## Al2 Ge1 Se1 [I-42d], external pressure of 4 GPa
DFT (PBEsol) results
average volume per atom: 22.3 Å^3/atom

## Ag5 As1 Ga1 [P4/mmm]
DFT (PBEsol) results
average volume per atom: 17.8 Å^3/atom

## Ta1 V5 [P-62m]
SevenNet-0 (machine-learned potential) results
average volume per atom: 14.6 Å^3/atom

## CaZrSeO6 [P312], +0.8% biaxial strain in the (11-20) plane
PET-OMAD-S+D3(BJ) (machine-learned potential) results
average volume per atom: 12.6 Å^3/atom

## rammelsbergite (NiAs2) [Pnnm]
PET-OMat-S (machine-learned potential) results
average volume per atom: 16.6 Å^3/atom
expt.: volume 16.29 Å³/atom (diffraction)

## Ga1 Li1 Se2 [P-4m2]
DFT (PBEsol) results
average volume per atom: 22.7 Å^3/atom
expt.: Ga1 Li1 Se2 (Pna21): volume 22.98 Å³/atom (diffraction)

## Hf1 Po1 [P6_3/mmc]
HISS results
average volume per atom: 25.4 Å^3/atom
expt.: volume 23.95 Å³/atom (diffraction)

## ordered GeSe0.5Te0.5 [Pmn2_1]
r²SCAN+rVV10 results
average volume per atom: 26.0 Å^3/atom

## Bi1 Ti2 W1 Zr4 [Amm2]
MACE-MPA-0 (machine-learned potential) results
average volume per atom: 20.9 Å^3/atom

## Pd2 Ti1 [I4/mmm], external pressure of 10 GPa
OFR2 results
average volume per atom: 14.3 Å^3/atom

## Na3BrI2 [Cc], P1 order with 56% unlike pairs
MACE-MPA-0 (machine-learned potential) results
average volume per atom: 42.4 Å^3/atom

## CAl4Cl6O [R3m]
rVV10 results
average volume per atom: 26.0 Å^3/atom

## Nb3 Si1 [I-4]
MACE-MPA-0 (machine-learned potential) results
average volume per atom: 17.1 Å^3/atom
expt.: Nb3 Si1 (Pm-3m): volume 18.79 Å³/atom (diffraction)

## ordered Mg0.375Hg0.125Zn0.5Se [P3m1]
HSE06 hybrid DFT results
average volume per atom: 25.1 Å^3/atom

## Mo2 Ta3 W3 [Immm], +2.4% [001] uniaxial strain
r2SCAN meta-GGA results
average volume per atom: 16.7 Å^3/atom

## PtSSe [P3m1], -1.5% biaxial strain in the (0001) plane
rev-vdW-DF2 results
average volume per atom: 19.4 Å^3/atom

## Co1 Ta2 [I4/mcm]
PET-OMAD-S (machine-learned potential) results
average volume per atom: 15.1 Å^3/atom
expt.: volume 15.49 Å³/atom (diffraction)

## Be1 Se2 Zn1 [Cm]
r2SCAN meta-GGA results
average volume per atom: 20.0 Å^3/atom

## ordered FePt2Se0.5S1.5 [Cm]
r2SCAN meta-GGA results
average volume per atom: 15.2 Å^3/atom

## Bi1 Cs1 Na2 Se4 [I-42m]
r2SCAN meta-GGA results
average volume per atom: 34.9 Å^3/atom

## SiIn [I-4m2]
DFT (PBEsol) results
average volume per atom: 20.5 Å^3/atom

## Cl2 Li5 N1 [Immm]
DFT (PBEsol) results
average volume per atom: 15.1 Å^3/atom

## Cd1 In1 Pt10 [Cmmm]
DFT (PBEsol) results
average volume per atom: 15.6 Å^3/atom

## ordered In0.5Ga0.5BAs2 [Cm]
DFT (PBEsol) results
average volume per atom: 18.8 Å^3/atom

## ordered Nb0.3Ta0.7 [C2/m]
PET-MAD-S 1.6 (machine-learned potential) results
average volume per atom: 18.2 Å^3/atom

## Hf4 N4 Zr1 [I4/m]
optB88-vdW results
average volume per atom: 13.0 Å^3/atom

## Ag2 Cu1 O4 Ru1 [P2/m]
MACE-MPA-0 (machine-learned potential) results
average volume per atom: 13.1 Å^3/atom

## ordered Cs0.5K0.5CuC2 [P4/mmm]
PET-OMat-S (machine-learned potential) results
average volume per atom: 26.4 Å^3/atom

## ordered Zn0.5Cd0.5Te [P-4m2], +1.5% [110] uniaxial strain
bond-order (force field) results
average volume per atom: 30.7 Å^3/atom

## Al1 Rh2 Ti1 [Fm-3m]
r2SCAN meta-GGA results
average volume per atom: 14.0 Å^3/atom

## Hf1 Pt6 Y1 [Amm2]
r2SCAN meta-GGA results
average volume per atom: 16.6 Å^3/atom

## Al2 As1 C1 N1 O1 [R-3m]
DFT (PBEsol) results
average volume per atom: 11.4 Å^3/atom